Fe2Co2PtNi (P4/mmm, No. 123)
functional: EAM (force field)
volume: 11.5 Å3/atom

InGa4N2Sb3 (R3m)
functional: PET-OMat-S (machine-learned potential)
volume: 23.1 Å3/atom

MnFeCoNi5 (Pmm2, No. 25), +0.5% biaxial strain in the (001) plane
functional: DFT-PBEsol
volume: 10.7 Å3/atom

Pb2SeTe (R-3m)
functional: DFT-PBE
volume: 33.0 Å3/atom

ordered SnSe1.5S0.5 (Cm, No. 8)
functional: SevenNet-l3i5+D3(BJ) (machine-learned potential)
volume: 25.3 Å3/atom

MgCu3O4 (P-43m), at 16 GPa
functional: DFT-PBE
volume: 10.7 Å3/atom

ordered In0.2Ga0.8N (Imm2, No. 44)
functional: DFT (LDA)
volume: 11.9 Å3/atom

PtSi (F-43m, No. 216)
functional: DFT-PBE
volume: 20.0 Å3/atom
expt.: PtSi (Pnma): volume = 14.95 Å³/atom (diffraction)

In2GaN3 (I-4m2, No. 119)
functional: DFT-PBE
volume: 14.6 Å3/atom

CoRuGeSi (P4mm, No. 99), -2% biaxial strain in the (110) plane
functional: DFT (r2SCAN)
volume: 12.5 Å3/atom

B1 LiCl, -1% uniaxial strain along [111]
functional: DFT (r2SCAN)
remark: doubtful
volume: 16.7 Å3/atom
expt.: unstrained LiCl (Fm-3m): volume = 17.00 Å³/atom (diffraction)

ZnSnO3 (Pnma, No. 62)
functional: DFT (r2SCAN)
volume: 11.1 Å3/atom

MgCdF4 (Cmmm), +0.5% biaxial strain in the (001) plane
functional: PET-MAD-S 1.6 (machine-learned potential)
volume: 13.1 Å3/atom

Al2GeSiO7 (Cm, No. 8), -2.25% biaxial strain in the (001) plane
functional: DFT-PBEsol
volume: 10.2 Å3/atom

Si5C3Ge2 (Imm2, No. 44), at 1.5 GPa
functional: GFN1-xTB (tight binding)
remark: doubtful: it relaxed to a cell whose proportions differ from the given one's by over 8%
volume: 15.5 Å3/atom

In4GaN2As3 (R3m, No. 160)
functional: vdW-DF-C09
volume: 22.2 Å3/atom

ZrSi3C2Ge2 (Pmm2, No. 25)
functional: PET-MAD-S 1.6 (machine-learned potential)
volume: 16.1 Å3/atom

La2FeTiO6 (P4/mmm, No. 123)
functional: DFT-PBE
remark: doubtful: the cells may be in different spin or electronic states, so their differences needn't come from the stated change
volume: 11.9 Å3/atom

Ta6AlSiC4 (P-6m2)
functional: DFT-PBEsol
volume: 12.9 Å3/atom

zinc-blende ZnS (F-43m, No. 216)
functional: LAK
volume: 20.4 Å3/atom
expt.: volume = 19.84 Å³/atom (diffraction)

cubic perovskite BaRuO3 (Pm-3m)
functional: MACE-MPA-0 (machine-learned potential)
volume: 13.4 Å3/atom
expt.: BaRuO3 (R-3m): volume = 13.78 Å³/atom (diffraction)

Zn2Sn3O8 (P6_3mc, No. 186), -3% biaxial strain in the (0001) plane
functional: SevenNet-0 (machine-learned potential)
volume: 12.4 Å3/atom

ZrPN3 (Amm2, No. 38)
functional: PET-MAD-S 1.6 (machine-learned potential)
volume: 14.6 Å3/atom

MnFeAs (P-62m, No. 189)
functional: DFT (LDA)
volume: 12.1 Å3/atom
expt.: volume = 13.38 Å³/atom (diffraction)